First-principles data

crystal  space group  system  measured  theory  remark  top zone-centre optical mode [cm-1]
NiSi (nickel monosilicide)  No. 59  +1.2% uniaxial strain along [010]  NiSi (Pnma): highest zone-centre phonon 398 cm⁻¹ (film, Raman scattering at room temperature)  PBEsol  without LO-TO splitting  414
Cs<sub>2</sub>AgBiF<sub>6</sub> (cesium silver bismuth fluoride)  No. 225  -  -  MACE-MPA-0 (machine-learned potential)  without LO-TO splitting  422